First-principles data

Cu2Ag in P-3m1, no. 164 | r²SCAN (remark: doubtful) | density of states within about 0.2 eV of the Fermi level: 0.326 states/eV per atom
fluorite-type nickel disilicide, (111)-plane biaxial strain: +3.6% | r2SCAN+rVV10 | density of states within about 0.2 eV of the Fermi level: 0.300 states/eV per atom | mean Fermi velocity: 6.542 10⁵ m/s | Drude plasma energy (mean over directions): 5.575 eV | Drude plasma energy (in the basal plane): 5.754 eV | Drude plasma energy (along c): 5.199 eV | resistivity times mean free path, ρλ (mean over directions): 12.82 10⁻¹⁶ Ω m² [experiment: unstrained NiSi2 (Fm-3m): plasma energy = 4.6 eV (Drude fit to optical constants); unstrained NiSi2 (Fm-3m): plasma energy = 4.6 eV]
ScHfRuPt in F-43m, on the lattice of ScHfRuCo | WC | density of states within about 0.2 eV of the Fermi level: 0.694 states/eV per atom | mean Fermi velocity: 4.733 10⁵ m/s
BaCdGaGe2 in I-4m2 | HSEsol | density of states within about 0.2 eV of the Fermi level: 0.248 states/eV per atom
Y2PtAl in Amm2, no. 38 | AM05 | density of states within about 0.2 eV of the Fermi level: 0.932 states/eV per atom | mean Fermi velocity: 2.374 10⁵ m/s
Ti5MoCo4 in P4/mmm, no. 123 | r²SCAN | density of states within about 0.2 eV of the Fermi level: 0.981 states/eV per atom
PdSiSO2 in Pmma, no. 51, under an applied pressure of 4 GPa | r²SCAN | density of states within about 0.2 eV of the Fermi level: 0.039 states/eV per atom
ScZr2AgCu2Al3 in Amm2, no. 38 | AM05 | density of states within about 0.2 eV of the Fermi level: 0.537 states/eV per atom